Q: What does DFT-LDA give for ZnCN2 [I-42d]?
A: The mean atomic volume is 13 Å3/atom.
As measured, it has a volume of 13.16 Å³/atom (293 K, diffraction).

Task: estimate the BEEF-vdW result for MoNi4 [R-3m].
Answer: mean atomic volume 12 Å3/atom
Experimentally, MoNi4 (I4/m) has a volume of 11.66 Å³/atom (diffraction).